We ran PBEsol on MoPt₂Ni in P4/mmm, #123 and found that its volume is 14.0 Å³ per atom.
When LiSrP in P6̄m2, #187 (-2.4% biaxial strain in the (11-20) plane) is calculated with r²SCAN, the volume is 21.6 Å³ per atom.
When BaCuO2 in Cmmm is calculated with r2SCAN+rVV10, the volume is 14.9 Å³ per atom.
We ran PBEsol on B₅N₂P₂As in R3m, #160 and found that its volume is 9.7 Å³ per atom.
When Ru₃Pt in Pm3̄m, #221 is calculated with PBEsol, the volume is 13.7 Å³ per atom.
When columbium carbide (NbC) in P6̄m2, #187 is calculated with PET-OMat-S (machine-learned potential), the volume is 11.8 Å³ per atom. Experiment gives NbC (Fm-3m) a volume of 11.16 Å³/atom (diffraction).
We ran HSE06 on MoPt₂ in Immm, #71 and found that its volume is 14.9 Å³ per atom. In experiments on it, the volume is 14.77 Å³/atom (diffraction).
We ran LDA on Sn₃Ge₂SiN₈ in R3m, #160 (at 6 GPa) and found that its volume is 10.8 Å³ per atom.